First-principles data

With MACE-MPA-0 (machine-learned potential), we obtain for neutral V_Ti (site 1 of 2) in trigonal BaSr2Ti3O9 (space group #164) (30-atom cell, from the pure elements) a formation energy E_f of 13.59 eV.
With DFT-PBEsol, we obtain for the (010) surface plane of orthorhombic Ag2CuSb (space group #31) (10.3 Å film) an average distance from each atom to its closest neighbor of 2.738 Å, a separation of the film's two opposite outermost atomic planes of 8.725 Å and a closest atom–atom distance of 2.656 Å.
Calculations on the (100) surface plane of tetragonal Sr2ZrTiO6 (space group #87) (11.2 Å film) with r2SCAN+D3(BJ) yield an electron affinity (EA) of 2.94 eV.
With DFT-PBE, we obtain for Pb substituting for Sb in Hf3Sb (space group P63/mmc) (1 in 6) a lattice parameter a of 6.238 Å, a length of lattice vector c of 5.152 Å, a ⟨dNN⟩ (dopant site, 12-fold coordination) of 3.164 Å and a volume change per atom of 0.603 %.
With DFT (LDA), we obtain for the (11-20) surface plane of rhombohedral CSi3 (space group #160) (4.9 Å film) (remark: doubtful: it includes the strain energy of another functional's geometry) a surface formation energy of 1.28 J m-2.
With r2SCAN+rVV10, we obtain for monoclinic HfZrS4 (space group #11) a calculated smallest direct gap of 1.182 eV.
Calculations on triclinic Sn3Si5 (space group #1) with GFN1-xTB (tight binding) yield a V/N of 25.5 Å3/atom.
With WC, we obtain for the (110) surface plane of fluorite-type LaH2 (9.9 Å film) an average DOS within approximately ±0.2 eV of the Fermi level of 0.303 states/eV per atom.
With DFT-PBE, we obtain for neutral O_i in monoclinic Co2NiSi6 (space group #12) (36-atom cell) an average DOS within approximately ±0.4 eV of the Fermi level of 0.212 states/eV per atom.
Calculations on a (001) film of ZrSb (about 8 Å thick, with As for the outermost Sb) with DFT-PBEsol yield an average DOS within approximately ±0.2 eV of the Fermi level of 0.571 states/eV per atom.
Calculations on a sheet of monoclinic WMoS2Se2 (space group #8) (2 layers) with r2SCAN+D3(BJ) (remark: doubtful) yield an IP of 4.91 eV.
Calculations on rhombohedral Cd2In2AlGaO8 (space group #160) with MACE-MPA-0 (machine-learned potential) yield a ΔHf of -1.84 eV/atom.
With HSE06@PBE, we obtain for the (100) surface plane of orthorhombic InGaN2 (space group #31) (10.2 Å film) a calculated bandgap of 1.64 eV. When In0.5Ga0.5N (alloy, wurtzite, P63mc) is measured, the band gap is 1.75 eV (film, 295 K, optical absorption).
Calculations on Cd_Tl in cubic MgTlH3 (space group #221) (1 in 8) with mBJ yield a total spin magnetic moment of the cell of 1 μ_B and a highest spin magnetic moment among all atomic sites of 0.361 μ_B.
Calculations on the (111) surface plane of body-centered cubic Mo (5.4 Å film) with DFT-PBEsol yield a work function of 4.10 eV. Measurements on it find a work function of 4.19 eV ((111) face, relative to emitter average, field emission).
Calculations on the (11-20) surface plane of rhombohedral NaBiSe2 (space group #160) (9.8 Å film) with DFT-PBEsol yield an electron affinity (EA) of 3.87 eV.